CrAsS4, atomically thin sheet / DFT (PBE) (remark: not the ground state) / net spin moment: 0.5 μB/atom
rutile FeF2 (P42/mnm) / DFT (r2SCAN) / net spin moment: 0.0 μB/atom; vs expt.: FeF2 (amorphous): saturation moment per atom = 1.3 μB (film, approximate; saturated at high field, below 21 K, magnetization)
tetragonal La2CoO4 (I4/mmm) / DFT (PBEsol) / net spin moment: 0.3 μB/atom
Fe2OSe (P4/mmm) / PBE+D2 (remark: not the ground state) / net spin moment: 1.6 μB/atom
GdCu (Pm-3m), at 4 GPa / DFT-LDA / net spin moment: 3.5 μB/atom
Co5Cu (P-3m1), +0.8% equibiaxial strain in (0001) / DFT (PBE) / net spin moment: 1.4 μB/atom
FeCoB2 (P21/m) / WC / net spin moment: 0.0 μB/atom
HfVO4 (P4/mmm) / DFT (r2SCAN) / net spin moment: 0.2 μB/atom
double perovskite Ba2NiWO6 / DFT (r2SCAN) / net spin moment: 0.2 μB/atom
PtFeCo3Ni3 (P4mm) / DFT-LDA / net spin moment: 1.2 μB/atom
bcc Fe (Im-3m), started as Fmmm / DFT (PBE) / net spin moment: 2.2 μB/atom; vs expt.: saturation moment per atom = 2.2 μB (bcc)
FeNb2VO8 (Imm2) / PBE+U / net spin moment: 0.2 μB/atom
Cu3Au-type Ni3Pt / LAK / net spin moment: 0.8 μB/atom; vs expt.: saturation moment per atom = 0.38 μB (Cu3Au type (L1_2), ordered, annealed, ordered; extrapolated to 0 K)
Co2Ge (Pnma), -1% biaxial strain in the (010) plane / DFT (PBE) / net spin moment: 0.3 μB/atom
FeSb (Cmcm), -1.6% equibiaxial strain in (001) / DFT (PBEsol) / net spin moment: 0.0 μB/atom
HfVTe4 (P2/m) / HSEsol / net spin moment: 0.3 μB/atom